First-principles data

## Y5Pt2O12 in C2/m
HSE06 results
calculated band gap: 0.00 eV

## Ag8PbCd15Ga8S32 in P1
r2SCANh results
calculated band gap: 1.98 eV

## Ga8As7N in F-43m
r²SCAN results
calculated band gap: 0.00 eV

## Ruddlesden–Popper Ca3Mn2O7 in Cmc2_1
r2SCAN+U results
calculated band gap: 1.58 eV
observed: band gap 1.29 eV (polycrystal, 295 K, diffuse reflectance)

## YCuW2O8 in P2/c
HSE06 results
calculated band gap: 2.45 eV

## Tb3Si2S8I in C2/c
r2SCAN+rVV10 results
remark: 4f levels left out
calculated band gap: 2.83 eV

## ScAlO3 in Pm-3m
HSE06 results
calculated band gap: 2.85 eV

## Y2Ir3Si5 in Ibam
r²SCAN results
calculated band gap: 0.00 eV
observed: band gap 0 eV (a metal, no gap)